| Compound | Symmetry | System | Functional | Remark | Result | observed |
|---|---|---|---|---|---|---|
| FeNaKF₄ | No. 107 | +2% uniaxial strain parallel to [001] | SevenNet-l3i5+D3(BJ) (machine-learned potential) | - | energy difference ΔE with respect to the unstrained lattice 1.271 meV atom⁻¹; uniaxial stress σ (positive in tension) 1.300 GPa | - |
| ordered Hf₀.₅Zr₀.₂₅Ti₀.₂₅O₂ | No. 25 | -1.5% uniaxial strain parallel to [100] | GGA-PBE | - | V/N 13.6 A^3/atom | - |
| ordered Au₃Sn₀.₅Ge₀.₅ | No. 25 | - | GGA-PBEsol | - | distance from Sn to its farthest first-shell neighbor 2.967 Å | - |
| AlYN₂ | No. 187 | - | r²SCAN | - | elastic stiffness coefficient c13 88.59 GPa; elastic stiffness coefficient c33 292.9 GPa; elastic stiffness coefficient c44 125.9 GPa; polycrystalline Poisson's ratio ν (Hill average) 0.350 | - |
| ordered Sn₀.₂Si₀.₈C | No. 160 | - | GGA-PBEsol | - | electron effective mass 0.37 m₀ | - |
| ordered Ta₀.₅Nb₀.₅HfGe₂ | No. 47 | (001) biaxial strain, ε = +2.4% | PET-MAD-S 1.6 (machine-learned potential) | - | energy difference ΔE with respect to the unstrained lattice 11.65 meV atom⁻¹; mean in-plane normal stress in the tension-positive convention 3.893 GPa | - |
| pyrargyrite (Ag₃SbS₃) | - | (0001) biaxial strain, ε = -1.2% | HSE06@PBE | - | calculated E_gap 0.94 eV | unstrained Ag3SbS3 (R3c): band gap = 1.91 eV (single crystal, 300 K, optical absorption edge) |
| NiBi2HfO6 | R3 | - | r²SCAN | - | calculated E_gap 2.56 eV | - |
| ordered W₀.₅Mo₀.₅S₀.₅Se₁.₅ | No. 8 | - | GGA-PBE | doubtful: it includes the strain energy of another functional's geometry | ΔHf -0.66 eV atom⁻¹ | - |
| Ni₂KSe₂ | No. 139 | (001) biaxial strain, ε = -1% | PET-MAD-S 1.6 (machine-learned potential) | without LO-TO splitting | highest optical phonon frequency at Γ 220 cm^-1 | - |
| ordered Cd₀.₅Hg₀.₅S₀.₅Te₀.₅ | No. 123 | at 1.5 gigapascals | RPBE | - | V/N 24.9 A^3/atom | - |
| MoTi | No. 65 | +1% [010] uniaxial strain, lateral dimensions fixed | LDA | - | calculated E_gap 0.00 eV | - |
| Nb | No. 225 | - | GGA-PBEsol | - | DOS at EF 1.464 states/eV per atom; Fermi velocity averaged over the Fermi surface 5.247 10⁵ m/s | - |
| cubic Ni₄N | - | biaxially strained by +1% in the (110) plane, cell otherwise fixed | GGA-PBEsol | - | magnetic moment 0.30 μB per atom | - |
| TiPbLiH₆ | No. 131 | - | rSCAN | doubtful: it includes the strain energy of another functional's geometry | ΔHf 0.09 eV atom⁻¹ | - |
| PbSn₄Si₃ | No. 25 | - | GFN1-xTB (tight binding) | - | V/N 29.6 A^3/atom | - |
| LaKNBr | No. 160 | (112̄0) biaxial strain, ε = +0.8% | GGA-PBEsol | - | low-frequency dielectric constant 13.4 | - |
| Sr₂NaSiI | No. 99 | +1% uniaxial strain parallel to [001] | GGA-PBEsol | - | energy difference ΔE with respect to the unstrained lattice 0.237 meV atom⁻¹; uniaxial stress σ (positive in tension) 0.244 GPa | - |
| Sm2TiAlO6 | R-3 | - | SevenNet-0 (machine-learned potential) | - | softest optical mode frequency at q = 0 (negative if unstable) 41.58 cm^-1 | - |
| ordered Ga₀.₆₂₅Al₀.₃₇₅Se | No. 156 | (0001) biaxial strain, ε = -2% | PBE+D3(BJ) | - | mh* (harmonic average over directions) 0.362 m₀; energy difference ΔE with respect to the unstrained lattice 7.219 meV atom⁻¹; mean in-plane normal stress in the tension-positive convention -2.444 GPa | - |
| Sr2HfZrO6 | P4/mmm | - | SCAN | doubtful: it includes the strain energy of another functional's geometry | ΔHf -3.68 eV atom⁻¹ | - |
| Ge3C | P-4m2 | - | vdW-DF | - | softest optical mode frequency at q = 0 (negative if unstable) 118.0 cm^-1 | - |
| MoV₂TaCN₃ | No. 156 | - | HSE03 | - | calculated E_gap 0.00 eV | - |
| SnHf₃O₈ | No. 115 | - | r²SCAN | - | calculated E_gap 3.00 eV | - |
| ordered Hf₀.₄Zr₀.₆N | No. 166 | - | r2SCAN+rVV10+SOC | - | D(E) averaged from about 0.2 eV below to about 0.2 eV above EF 0.326 states/eV per atom | - |
| Sb₃AsSe₃ | No. 160 | +2.4% uniaxial strain parallel to [11̄00] | PBE+D3(BJ) | - | V/N 29.1 A^3/atom | - |
| TeCrO₆ | No. 6 | - | PET-OMAD-S+D3(BJ) (machine-learned potential) | - | G_VRH 19.54 GPa; E_Hill 50.27 GPa; polycrystalline Poisson's ratio ν (Hill average) 0.286 | - |
| Hf2TiS3Se3 | - | sheet | HSE | - | ionization potential 6.11 eV | - |
| Cu2CoSnS4 | C2 | - | GGA-PBE | - | magnetic moment 0.00 μB per atom | - |
| A15 V₃Si | - | - | PET-OMAD-S (machine-learned potential) | - | softest optical mode frequency at q = 0 (negative if unstable) 187.4 cm^-1 | - |
| ordered In₀.₅Al₀.₅P₀.₅Sb₀.₅ | No. 25 | - | PET-MAD-S 1.6 (machine-learned potential) | - | Debye temperature derived from elastic moduli 275.6 K | - |
| Ti₂NbZrGe₂Si₆ | No. 5 | - | PET-OMat-S (machine-learned potential) | without LO-TO splitting | highest optical phonon frequency at Γ 381 cm^-1 | - |